First-principles data

r2SCAN meta-GGA predicts that ZnGa2GeN4 (Pmn2_1) has a mean atomic volume of 11 A^3/atom.
Boltzmann equation in PET-MAD, on a structure that the potential relaxed and DFT didn't predicts that InAlSb2 (P3m1) (temperature: 300) has a mean lattice thermal conductivity κL at room temperature (BTE, machine learning potential) of 13.41 W m-1 K-1, a κL along the highest-κL direction (BTE, MLIP, 300 K) of 15.75 W m-1 K-1, a lattice thermal conductivity along the least conductive direction at room temperature (BTE, machine-learned potential) of 8.73 W m-1 K-1, a κL anisotropy (max/min) at room temperature from the phonon BTE with an ML potential of 1.80, a mean phonon thermal conductivity κph at room temperature for isotopically pure material (Boltzmann transport, machine-learned force field) of 13.64 W m-1 K-1 and an average fractional linewidth Γ/ω at room temperature from the phonon BTE with an ML potential of 0.57 %.
HSE06 hybrid DFT predicts that LiPaTcBi (F-43m) has a formation enthalpy of -0.2 eV per atom.
r2SCAN meta-GGA predicts that YNb3O6 (Cm) has a formation enthalpy of -2.8 eV per atom.
Boltzmann equation in PET-MAD, on a structure that the potential relaxed and DFT didn't, with Sn's mass set to 47.9 predicts that ScSnBO5 (Cc) (temperature: 300, grain: 20, mass of: Sn, mass: 47.9) has a mean LTC at room temperature and 20 nm grain size from BTE calculations with a machine-learned force field after changing the mass of one element of 4.85 W m-1 K-1.
r²SCAN+U gives CuBe2AlO4 (R-3m) a magnetic moment of 0.0 μB per atom.
r²SCAN+rVV10 gives GeNb2O6 (C2/c) a formation enthalpy of -2.6 eV per atom.
DFT (PBEsol) gives DyCuAl3 (I4mm) a ρ of 5.75 g/cm^3 and a DOS at EF of 0.25 per eV per atom.
Boltzmann equation in r²SCAN predicts that CsSr2I5 (Cmcm) (temperature: 300) has an avg. lattice thermal conductivity (LTC) at room temperature with the r2SCAN meta-GGA of 0.34 W m-1 K-1, a lattice thermal conductivity along the least conductive direction at room temperature (BTE, r2SCAN) of 0.18 W m-1 K-1, a ratio of largest to smallest principal lattice thermal conductivity at room temperature from the phonon Boltzmann equation at the r²SCAN level of 3.00, a mean relative spectral width of the phonon modes at room temperature from Boltzmann transport theory at the r²SCAN level of 4.84 % and a fraction of the phonon thermal conductivity carried by interband tunneling at room temperature (r2SCAN BTE) of 24.91 %.
Boltzmann equation in r²SCAN, with Be's mass set to 65.4 predicts that BeSnP2 (P-4m2) (temperature: 300, grain: 20, mass of: Be, mass: 65.4) has an orientation-averaged phonon thermal conductivity at room temperature from the Boltzmann transport equation using r²SCAN and a modified mass for one element of 40.25 W m-1 K-1, a lattice thermal conductivity along the most conductive direction at room temperature (BTE, r2SCAN, atomic mass of one element changed) of 43.26 W m-1 K-1, a smallest principal component of the lattice thermal conductivity tensor at room temperature from the Boltzmann transport equation with r²SCAN and a modified mass for one element of 34.23 W m-1 K-1, a κ_lat anisotropy ratio (max/min) at room temperature from the r2SCAN phonon BTE with mass substitution on a single element of 1.26, a mean phonon thermal conductivity of the isotopically pure crystal at room temperature from the Boltzmann transport equation in r2SCAN, with the mass of one element altered of 45.40 W m-1 K-1 and an average phonon linewidth-to-frequency ratio at room temperature from the r2SCAN Boltzmann transport equation with the mass of one element modified of 0.71 %.
r²SCAN+U predicts that Tl3CuO2 (P41212) has a formation enthalpy of -0.6 eV per atom.
PBE0 predicts that LaScO3 (R3c) has a computed band gap Eg of 6.7 eV. As measured, LaScO3 (Pnma) has a band gap of 6.0 eV (onset of optical conductivity).
r²SCAN+rVV10 predicts that LiInGaAsTe2 (Imm2) has a ρ of 5.02 g/cm^3, an E_compound − E_competing phases of 53 meV atom⁻¹ and a cohesion energy of 3.15 eV per atom.
r2SCAN meta-GGA gives CaSc3O5 (Cmcm) an energy width ΔE of the transparent range above the lowest plasmon resonance of 3.46 eV, a bandwidth of hyperbolic dispersion of 0.59 eV, a chroma in the L*a*b* color space of 39, a L* of 31, an a* (CIE 1976 L*a*b*) of 39 and a b* color value (+ yellow, − blue) of 4.
r²SCAN+rVV10 gives Nb3Ir4In2Sb3 (P-43m) a formation enthalpy of -0.5 eV per atom.
fully quasi-harmonic phonons in HSE06 (with r²SCAN's k-mesh correction) gives GaSiPN4 (I212121) an average linear thermal expansion coefficient at room temperature (HSE06, full QHA) of 1.9 10⁻⁶/K.
r2SCAN meta-GGA gives cubic perovskite KBiO3 (wavelength: 633, thickness: 10) a b* color value (+ yellow, − blue) of -3, a chroma in the L*a*b* color space of 10, a total solar absorptance of a smooth, flat surface of 78 %, a visible light transmittance of a film 10 nm thick of 76 %, a bandwidth of hyperbolic dispersion of 0.00 eV and a variation of reflectance R with polarisation at 633 nm of 0 points.
r²SCAN+rVV10 gives chalcopyrite AgAlSe2 a formation enthalpy of -0.7 eV per atom.
a fit to the RPA's screening (on r²SCAN's bands) gives GaBO3 (P21) a range-separation parameter of the model dielectric function of 1.45 Å⁻¹.
r2SCAN meta-GGA predicts that Mg3B7 (P6/m) has a computed band gap Eg of 0.0 eV.
HSE06 hybrid DFT predicts that AgUS3 (C2/m) has a computed band gap Eg of 1.3 eV.
r2SCAN meta-GGA gives Sr2C12HF (P-6m2) a formation enthalpy of -0.5 eV per atom.
r2SCAN meta-GGA gives Pd2BeSi (P2_1) a modulus of elasticity in shear of 72 GPa and a Young's modulus of 191 GPa.
r2SCAN meta-GGA gives LiCa3Al6O12 (R3m) a bulk modulus B of 47 GPa.
HSE06, on the structure from r²SCAN+U gives NpWO6 (R-3) a high-frequency dielectric constant ε∞ of 6.14.
r2SCAN meta-GGA predicts that HgZn3Sb8 (P2_1) has a mean atomic volume of 32 A^3/atom.
r²SCAN+rVV10 predicts that CdAl2SnN4 (Pmn2_1) has a bulk modulus B of 173 GPa.
r2SCAN meta-GGA gives the (111) surface of Pb4Sn2Ta2O13 (C222_1) a surface energy σ of 0.9 J/m2.
HSE06 hybrid DFT gives Li3Zr4Ni4In3Pb (R3m) a computed band gap Eg of 0.6 eV.
r2SCAN meta-GGA gives Sn17Ge2 (P1) (no spin) a ρ of 5.29 g/cm^3 and a cohesion energy of 3.15 eV per atom.
r2SCAN meta-GGA predicts that Y2Bi4O8Te (P4/mmm) has a ρ of 7.25 g/cm^3, an E_compound − E_competing phases of -4 meV atom⁻¹ and a cohesion energy of 4.89 eV per atom.
Slack's formula on r²SCAN's elastic constants gives Cd2SeS (P-4m2) a κ_lat at room temperature from Slack's equation of 1.4 W m-1 K-1.